r2SCAN meta-GGA gives TaNbC2 in P4/mmm (+1% biaxial strain in the (110) plane) a mean density of states in a window of roughly ±0.2 eV centred on EF of 0.325 states/eV per atom and a Fermi-surface average of vF of 8.957 10⁵ m/s.
PET-OMat-S (machine-learned potential) predicts that InGaP2 in P3m1 (remark: without LO-TO splitting) has a highest phonon wavenumber at q = 0 (without LO–TO splitting) of 341 1/cm. As measured, InGaP2 (alloy, F-43m) has a highest zone-centre phonon of 372 cm⁻¹ (infrared transmission).
r2SCAN+rVV10 gives WMo₃O₈ in P6̄m2, No. 187 a calculated electronic band gap of 0.58 eV.
r2SCAN meta-GGA predicts that MnP₂FeO₆ in R3, No. 146 (-1.5% biaxial strain parallel to (0001)) has a total magnetic moment per atom of 0.10 μ_B/atom.
DFT (PBE) gives CsMn₂P₂ in I4/mmm, No. 139 an a of 3.816 angstrom, a lattice parameter c of 14.80 angstrom, a crystal density of 4.695 g/cm3, a mean nearest-neighbour (NN) spacing of 2.550 angstrom, a shortest Mn–X distance (X in the first shell) of 2.274 angstrom and a longest center-to-vertex distance in the Mn coordination polyhedron of 2.274 angstrom. Measurements on CsMn2P2 (I4/mmm) find a = 4.074, c = 14.12 Å (10 K, X-ray powder diffraction).
PET-OMat-S (machine-learned potential) gives Sc₃BBi in Pm3̄m, No. 221 a heat of formation of -0.56 eV atom⁻¹.
HSE06 hybrid DFT gives Sb₂Se₂Te in R3̄m, No. 166 (ε_biax = +2% in the (0001) plane, all other strains zero) a calculated electronic band gap of 0.47 eV.
HSE06 hybrid DFT gives SrGaSnH in P3m1, No. 156 a calculated lowest direct band-gap energy E_dir of 1.042 eV.
GW (G₀W₀@PBE) gives InAlS₃ in P6₃/mmc, No. 194 a calculated lowest direct band-gap energy E_dir of 2.239 eV.
DFT (PBEsol) gives ZnSiN2 in R3m a calculated electronic band gap of 0.70 eV.
PBE+rVV10L predicts that PdNi₃Ge₂Si₂ in Pm, No. 6 (ε_biax = +2.4% in the (100) plane, all other strains zero) has a calculated electronic band gap of 0.00 eV.
rev-vdW-DF2 predicts that GeBiSbTe₄ in R3m, No. 160 (+0.8% strain applied along the [11̄00] axis) has an average lateral strain of -0.259 %.
PBE+U gives LiGd3GeS7 in P63 an a of 9.938 angstrom and a lattice parameter c of 5.893 angstrom. Experiment gives it a = 9.9, c = 5.753 Å (hexagonal).
SevenNet-0 (machine-learned potential) gives Sc₂InBN₄ in P4/mmm, No. 123 a G_Hill of 77.77 GPa, a VRH Young's modulus of 195.1 GPa, an elastic constant C11 of 236.2 GPa, an elastic constant C12 of 48.20 GPa, an elastic constant C13 of 83.26 GPa and an elastic constant C33 of 308.8 GPa.
DFT (PBE) gives Mg2SnGeO6 in R3 (+2% uniaxial strain along [11-20]) an electron effective mass of 0.30 m_e.
DFT (PBEsol) predicts that Sn₃ZnO₄ in Cm, No. 8 (remark: doubtful: it includes the strain energy of another functional's geometry) has a heat of formation of -1.16 eV atom⁻¹.
DFT (PBEsol) predicts that V₂Nb in P3̄m1, No. 164 has a mean density of states in a window of roughly ±0.2 eV centred on EF of 1.671 states/eV per atom.
PBE+D3(BJ) predicts that PtSeTe in P3̄m1, No. 164 (ordered, space group P3̄m1, 50% unlike pairs) has a mean density of states in a window of roughly ±0.4 eV centred on EF of 0.371 states/eV per atom.
PBE+U gives EuIr12B6 in R-3m an a of 10.30 angstrom and a lattice parameter c of 8.222 angstrom.
RPBE gives Ta₅NbC₆ in Cmmm, No. 65 (remark: doubtful: it includes the strain energy of another functional's geometry) a heat of formation of -0.65 eV atom⁻¹.
DFT (PBE) gives In₈As₅Sb₃ in Pm, No. 6 (+1.5% biaxial strain parallel to (100)) a longest center-to-vertex distance in the In coordination polyhedron of 2.889 angstrom and a strain along the (100) plane normal of -0.989 %.
GW (G₀W₀@PBE) gives B2 cesium chloride a calculated lowest direct band-gap energy E_dir of 7.486 eV. When it is measured, the band gap is 8.3 eV.
revPBE predicts that GaB₂As₃ in Imm2, No. 44 (+1% biaxial strain parallel to (001)) has an electron effective mass of 0.29 m_e.
DFT (PBE) predicts that MgZnO₂ in P3m1, No. 156 (-0.75% strain applied along the [112̄0] axis) has a calculated electronic band gap of 1.38 eV. Measurements on Mg0.5Zn0.5O (alloy) find a band gap of 4.5 eV (film).